Task: estimate the r2SCAN+D4 result for Sr4BiTe2Br [I4/mmm].
Answer: calculated largest energy gap near the Fermi level 1.325 eV and calculated HOMO-LUMO gap 1.325 eV

Task: estimate the DD-RSH-CAM result for CuGaSnSe4 [I-4].
Answer: calculated largest energy gap near the Fermi level 1.744 eV and calculated HOMO-LUMO gap 1.744 eV
Measurements on CuGaSnSe4 (tetragonal) find a band gap of 1.42 eV.

Task: estimate the hybrid DFT (HSE06) result for a neutral missing tellurium atom (next to 3 Mg and 1 Zn) in ordered Mg0.25Cd0.25Zn0.5Te [R3m] (simulation box of 32 atoms).
Answer: calculated largest energy gap near the Fermi level 1.464 eV and calculated HOMO-LUMO gap 1.464 eV

Task: estimate the hybrid DFT (HSE06) result for germanium at the gallium position in ordered LiIn0.5Ga0.5S2 [I-4] (substitution level 1/4).
Answer: calculated largest energy gap near the Fermi level 2.480 eV and calculated HOMO-LUMO gap 0.000 eV

Q: What does DFT (r2SCAN) give for antimony at the sulfur position (site 1 of 2) in GaAlS3 [R32] (substitution level 1/24)?
A: The calculated largest energy gap near the Fermi level is 0.465 eV and the calculated HOMO-LUMO gap is 0.465 eV.

Task: estimate the hybrid DFT (HSE06) result for a neutral missing arsenic atom in ThCdNAs [R-3m] (simulation box of 32 atoms) (remark: doubtful).
Answer: calculated largest energy gap near the Fermi level 0.477 eV, total spin moment per cell 0.500 μB and maximum spin magnetic moment on a single atom 0.045 μB

Task: estimate the hybrid DFT (HSE06) result for a neutral Cu-on-Hf antisite in KCuHfS3 [Cmcm] (36-atom cell) (remark: doubtful: the moment doesn't fit the electron count, so bands are partly filled on this k-mesh).
Answer: calculated largest energy gap near the Fermi level 0.692 eV, calculated HOMO-LUMO gap 0.000 eV, total spin moment per cell 2.5 μB and maximum spin magnetic moment on a single atom 0.483 μB
When undoped KCuHfS3 (Cmcm) is measured, the band gap is 1.7 eV (powder, diffuse reflectance).

Q: What does DD-PBE0 give for Ir substituting for W (site 2 of 2) in monoclinic WO3 [P21/c] (1 in 8) (remark: doubtful: the moment doesn't fit the electron count, so bands are partly filled on this k-mesh)?
A: The calculated largest energy gap near the Fermi level is 0.394 eV, the calculated HOMO-LUMO gap is 0.000 eV, the total spin moment per cell is 2 μB and the maximum spin magnetic moment on a single atom is 0.802 μB.
In experiments on WO3 (P21/c), the band gap is 2.7 eV (n-type).